Crystal & Space group & System & Method & Computed band-gap energy [eV] & experiment \\
\hline
Pb10ZnCdTe12 & C2/m & - & HSE06 hybrid DFT & 0.71 & - \\
Au$_{3}$Mg$_{2}$(0001) surface & P$\bar{3}$m1 & 16.8 Å film & r2SCAN meta-GGA & 0.00 & - \\
ordered AlAs$_{0.5}$Sb$_{0.5}$ & R3m & - & HSE06@PBE & 0.96 & - \\
huebnerite manganese tungstate & - & - & DFT (PBE) & 0.55 & - \\
Si$_{2}$GeN$_{4}$(010) surface & P2$_{1}$/m & 6.0 Å film & DFT (PBEsol) & 1.52 & - \\
Y$_{2}$Ni$_{2}$SiTe(11$\bar{2}$0) surface & R3m & 8.6 Å film & HSE06 hybrid DFT & 0.41 & - \\
Al$_{3}$PSb$_{2}$(100) surface & Imm2 & 6.3 Å film & HSE06@PBE & 0.64 & - \\
MnRh(110) surface & Pm$\bar{3}$m & 16.9 Å film & DFT (PBEsol) & 0.00 & - \\
lead bromide & R$\bar{3}$m & atomically thin sheet, 1 layer & DFT-LDA & 2.63 & bulk PbBr2 (Pnma): optical gap = 3.97 eV (8 K, polarized reflectance) \\
In$_{2}$NAs & Pmn2$_{1}$ & - & PBE+D3(BJ) & 0.00 & - \\
BST50 & Fm$\bar{3}$m & - & GW (G0W0@PBE) & 3.15 & BaSrTi2O6 (alloy, Pm-3m): band gap = 3.46 eV (film, optical absorption edge) \\
Tl2Ti2AsPSe10 & Cm & sheet, 2 layers & HSE06 hybrid DFT & 1.59 & - \\
hexagonal zinc selenide & - & - & GLLB-SC & 2.34 & band gap = 2.83 eV (wurtzite, 300 K) \\
layered alpha-lithium aluminate & - & - & PBE0@PBE & 9.05 & - \\
In$_{3}$GaTe$_{2}$Se$_{2}$ & Cm & - & r2SCAN+D4 & 0.31 & - \\
In3As2Sb & P3m1 & (11-20) surface, 6.6 Å film & HSE06 hybrid DFT & 0.85 & - \\
silver(II) oxide(001) surface & I4$_{1}$/a & 9.2 Å film & DFT (PBEsol) & 0.00 & bulk AgO (P21/c): band gap = 1.1 eV (upper end of a quoted experimental range) \\
CaCd$_{2}$P$_{2}$(11$\bar{2}$0) surface & P$\bar{3}$m1 & 4.3 Å film & r2SCAN meta-GGA & 1.45 & bulk CaCd2P2 (P-3m1): band gap = 1.58 eV (powder, photoluminescence) \\
gray selenium & - & - & revPBE & 1.04 & band gap = 1.8 eV (hexagonal selenium, quoted experimental value) \\
ordered In$_{0.5}$Al$_{0.5}$N & Pna2$_{1}$ & - & HSE06@PBE & 2.73 & In0.5Al0.5N (alloy, wurtzite, P63mc): optical gap = 2.56 eV (film, sputtered on sapphire, degenerate n-type 10^20-10^21 cm-3, Burstein-Moss shifted) \\
ordered Si$_{0.25}$Ge$_{0.75}$O$_{2}$ & C2 & - & HSE06 hybrid DFT & 5.71 & - \\
InGa$_{2}$As$_{3}$(100) surface & I$\bar{4}$m2 & 6.2 Å film & r2SCAN meta-GGA & 0.46 & - \\
SnGeS$_{2}$Se$_{2}$ & Pm & - & HSE06@PBE & 0.96 & - \\
GaScAlBN$_{4}$ & Aem2 & - & rev-vdW-DF2 & 2.79 & - \\
SnPtSe$_{4}$ & - & atomically thin sheet & DFT-LDA & 0.74 & - \\
ordered PbS$_{0.5}$Se$_{0.5}$ & R$\bar{3}$m & - & HSE06 hybrid DFT & 0.72 & PbS0.5Se0.5 (alloy, Fm-3m): band gap = 0.33 eV (300 K) \\
thallium hexachlorostannate & Fm$\bar{3}$m & - & r2SCAN meta-GGA & 2.81 & - \\
RbAuI$_{3}$ & C2/m & - & HSE06@PBE & 1.19 & band gap = 1.11 eV (distorted double perovskite, monoclinic, powder absorption spectroscopy) \\
Ti$_{2}$Cd(110) surface & I4/mmm & 4.1 Å film & DFT (PBE) & 0.00 & - \\
ordered Ge$_{0.5}$Si$_{0.5}$C(11$\bar{2}$0) surface & R3m & 9.5 Å film, hydrogen-capped & r2SCAN+D3(BJ) & 2.50 & - \\
antimony selenide & - & atomically thin sheet & PBE+D3 & 0.85 & - \\
Bi$_{2}$Sb$_{2}$S$_{3}$Te$_{2}$Se & Cm & atomically thin sheet, 2 layers & RPBE+D3 & 0.40 & - \\